First-principles data

We ran PET-MAD-S 1.6 (machine-learned potential) on Zn₆S₃Se₂Te [P3m1, no. 156] and found that its shear modulus (VRH average) is 29.98 GPa, its aggregate Young's modulus Y (VRH) is 77.85 GPa, its C11 is 105.4 GPa, its C12 is 46.30 GPa, its C13 is 37.37 GPa and its C33 is 126.3 GPa.

We ran LDA on NbMo [R-3m] and found that its density is 9.818 g/cm³, its average nearest-neighbor distance ⟨dNN⟩ is 2.735 Å, its unit-cell parameter a is 8.995 Å and its lattice constant c is 5.470 Å.

When PbZrO3 (Pbam) is measured, the volume is 14.25 Å³/atom (300 K, diffraction). We ran PET-MAD-S 1.6 (machine-learned potential) on cubic perovskite PbZrO₃ and found that its cell volume per atom is 14.4 Å3/atom.

We ran PBE+rVV10L on Pb₂SnTiO₆ [P4mm, no. 99] (remark: doubtful: it includes the strain energy of another functional's geometry) and found that its energy relative to the P4/mmm phase is -33.33 meV per atom.